DFT results

crystal & space group & system & method & remark & result & measured \\
\hline
NbTaLu₂O₈ & P2, #3 & - & HSE03 & - & calculated smallest direct gap 5.008 eV; median energy of the optical transitions 9.700 eV & - \\
KIrTe2 & P-3m1 & - & GAM & - & energy of formation -0.34 eV per atom & - \\
Cu₂SO₃ & P2₁/c, #14 & - & r2SCAN meta-GGA & - & onset of strong absorption (10 per μm) 2.530 eV; reflectance at 589 nm 20.81 %; refractive index at 589 nm 2.669; extinction coefficient at 589 nm 0.140; refractive index at 193 nm 1.782; extinction coefficient at 193 nm 0.808 & - \\
NiCoW₂Nb₄ & R3̄m, #166 & - & MACE-MPA-0 (machine-learned potential) & - & bulk modulus 211 GPa & - \\
AlGaTe2 & P4/nmm & -1% biaxial strain in the (001) plane & r2SCAN meta-GGA & doubtful: the k-mesh, or the interpolation on it, may be too coarse & density of states within about 0.2 eV of the Fermi level 0.416 states/eV per atom & - \\
ZnSrGe₂O₆ & R3̄, #148 & - & HSE06 hybrid DFT & - & energy of formation -1.97 eV per atom & - \\
Ga₂CdS₂Se₂ & P1, #1 & lattice fixed to that of MnGa₂S₂Se₂ & evGW0@r2SCAN & - & calculated band gap 3.23 eV & unstrained Ga2CdS2Se2 (phase not stated): band gap 2.67 eV (300 K, direct, absorption) \\
Sn4Se3Te & Pm & - & evGW0@r2SCAN & - & calculated smallest direct gap 1.044 eV & - \\
calcium molybdate & P4/nbm, #125 & - & WC & - & calculated band gap 2.90 eV & CaMoO4 (tetragonal scheelite, I41/a): band gap 4.5 eV (single crystal, optical absorption) \\
Ag2CeN2 & P-3m1 & - & r2SCAN meta-GGA & - & volume 15.1 Å³ per atom & - \\
MnCaBaO₄ & I4mm, #107 & uniaxial [001] strain of +1.5%, laterally clamped & r2SCAN meta-GGA & - & calculated band gap 0.98 eV & - \\
TaCa₂ScO₆ & Fm3̄m, #225 & lattice fixed to that of ScPb₂TaO₆ & DD-r2SCANH & - & calculated smallest direct gap 5.428 eV & - \\
PdIn & Pm-3m & - & DFT (PBEsol) & - & volume 17.1 Å³ per atom & - \\
NiCo & Pmma & at 9 GPa & DFT (PBEsol) & - & net moment 1.16 μB per atom & Co0.5Ni0.5 (alloy, fcc, Fm-3m) at ambient pressure: saturation moment per atom 1.173 μB (298 K) \\
Zr4C3P & R-3m & - & r2SCAN meta-GGA & - & elastic constant C33 376.2 GPa; elastic constant C44 160.8 GPa; Poisson's ratio (Hill average) 0.206; longitudinal speed of sound in a polycrystal 7.973 km/s; transverse speed of sound in a polycrystal 4.850 km/s; elastic Debye temperature 656.2 K & - \\
VIn₃O₇ & R3m, #160 & +2% (0001) biaxial strain & DD-PBE0 & - & calculated smallest direct gap 4.967 eV & - \\
NiCo₅Se₈ & F4̄3m, #216 & - & MACE-MPA-0 (machine-learned potential) & - & volume 17.5 Å³ per atom & - \\
GeH₃F₂NOS & P1̄, #2 & P = 0.5 GPa & HSE06+BSE & - & binding energy of the lowest direct exciton 2.381 eV; energy of the lowest bright exciton 4.843 eV; refractive index at 589 nm with excitons 1.677 & - \\
In₂Al₃AuSe₈ & P4̄, #81 & lattice fixed to that of AgAl₃In₂Se₈ & HSE06 hybrid DFT & - & calculated band gap 1.38 eV & - \\
osmium tetroxide & C2/c, #15 & P = 1.5 GPa & HSE06+D3 & - & lattice constant a 9.215 Å; lattice constant b 4.407 Å; lattice constant c 8.461 Å; density 5.498 g/cm³; mean distance to the nearest neighbour 1.700 Å; mean distance from the Os site to its 4 nearest neighbours 1.700 Å & OsO4 (C2/c) at ambient pressure: density 4.91 g/cm³ (295 K) \\
Ag2CdBr2I2 & P1 & - & DFT (PBEsol) & - & lowest optical phonon at the zone centre (negative if imaginary) 28.03 cm⁻¹; mean electronic relative permittivity 4.694; long-wavelength refractive index (mean over directions) 2.167 & - \\
NbCaO₂ & R3̄m, #166 & - & PET-OMat-S (machine-learned potential) & - & shear modulus (Hill average) 88.85 GPa; Young's modulus (Hill average) 228.0 GPa; highest zone-centre vibration of the computed cell 494.7 cm⁻¹; Poisson's ratio (Hill average) 0.283; longitudinal speed of sound in a polycrystal 7.186 km/s; transverse speed of sound in a polycrystal 3.951 km/s & - \\
Pb₅C₃Ge₂ & P3m1, #156 & - & r2SCAN meta-GGA & - & energy of formation 1.07 eV per atom & - \\
OsPt4Ni3 & I4/mmm & - & DFT (PBEsol) & - & density of states within about 0.2 eV of the Fermi level 1.557 states/eV per atom; spin polarisation near the Fermi level -28.54 %; shear modulus (Hill average) 118.2 GPa; Young's modulus (Hill average) 310.3 GPa; elastic constant C11 393.0 GPa; elastic constant C12 239.5 GPa & - \\